Formula; Symmetry; Case; Method; Mean atomic volume [Å^3/atom]; lab value
orthorhombic intermetallic Pd3Au3Sn2; Pmm2; -; GGA-PBEsol; 16.9; -
rhombohedral lead tin oxide (PbSnO2); R3m; +1.5% biaxial strain in the (0001) plane; r²SCAN; 18.5; -
cubic Pb4TeSe3; Pm-3m; -2.4% uniaxial strain along [111]; GGA-PBEsol; 29.4; -
tetragonal intermetallic LiBeBi; P4/nmm; -; WC; 18.9; -
anatase (titanium dioxide); -; -; vdW-DF-C09; 11.4; volume 11.35 Å³/atom (298 K, diffraction)
trigonal MgZn3S3Te; P3m1; +3% uniaxial strain along [11-20]; MACE-MPA-0 (machine-learned potential); 23.4; -
HfVSi2; Cmmm; -; GGA-PBE; 15.2; -
trigonal InAl2BP4; P3m1; -0.75% uniaxial strain along [0001]; PET-OMAD-S (machine-learned potential); 19.2; -
Pb3SeTe2; P-3m1; -; PET-OMat-S (machine-learned potential); 33.5; -
orthorhombic hafnium zirconium oxide (HfZr3O8); Pmmm; at 9 GPa; PET-MAD-S 1.6 (machine-learned potential); 10.5; -
orthorhombic yttrium scandium aluminum nitride (YScAlN3); Amm2; at 8 GPa; GGA-PBEsol; 11.2; -
VCoNiSi3; R3m; +2.4% uniaxial strain along [0001]; GGA-PBEsol; 13.0; -